## SnGe3 (space group Cc)
PET-OMAD-S (machine-learned potential) results
ΔH_mix from the Ia-3 end members Sn and Ge: 19.65 meV per atom

## tetragonal CSi (space group I-4m2, tetragonal), neutral C vacancy defect (Vac_C), -1.2% biaxial (001) strain, 32-atom supercell, Si-rich conditions
BLYP results
remark: doubtful: it includes the strain energy of another functional's geometry
formation energy E_f: 3.73 eV

## rhombohedral GaN2Sc (space group R-3m, rhombohedral), neutral Ga vacancy defect (Vac_Ga), 28-atom simulation cell
DFT-PBEsol results
remark: doubtful
total spin moment per cell: 0.436 Bohr magnetons
maximum local spin moment: 0.041 Bohr magnetons

## L10 PdPt (space group P4/mmm), neutral Pd vacancy, 32-atom cell, Pt-rich
optB86b-vdW results
remark: doubtful: it includes the strain energy of another functional's geometry
formation energy E_f: 1.09 eV

## rock-salt RbF (space group Fm-3m)
DFT-PBEsol results
volume per atom: 22.1 Å^3/atom
measured: volume = 22.43 Å³/atom (diffraction)

## ScAlN2 (space group P4/mmm), (110) surface, 8.7 Å film
DFT-PBEsol results
theoretical Eg: 1.30 eV

## YAlO3 (space group R-3c), (11-20) surface, 10.6 Å film
DFT-PBE results
mean nearest-neighbor separation: 1.950 Å
separation of the film's two opposite outermost atomic planes: 9.867 Å
minimum nearest-neighbour distance: 1.829 Å

## Ge5Si (space group P3m1), neutral Si interstitial, 24-atom cell, Si-rich
DFT-PBEsol results
remark: doubtful
formation energy E_f: 3.01 eV

## monoclinic B3LiS6Sr (space group Cc, monoclinic)
PBE+D3 results
volume per atom: 20.6 Å^3/atom
measured: volume = 20.75 Å³/atom (diffraction)

## monoclinic GeSi7 (space group C2/m, monoclinic)
DFT-PBE results
a: 15.58 Å
unit-cell parameter b: 7.791 Å
unit-cell parameter c: 5.507 Å

## D03 Fe3Si
DFT-PBEsol results
volume per atom: 10.7 Å^3/atom
measured: volume = 11.24 Å³/atom (diffraction)

## CrO2, film with its surfaces parallel to the (100) planes, thickness of about 9 Å, with substitution of the outermost O by Se
DFT-PBEsol results
mean nearest-neighbor separation: 1.920 Å
z_max − z_min of the atomic positions: 10.00 Å
nearest-neighbour separation between a substitutional atom and the host film: 2.411 Å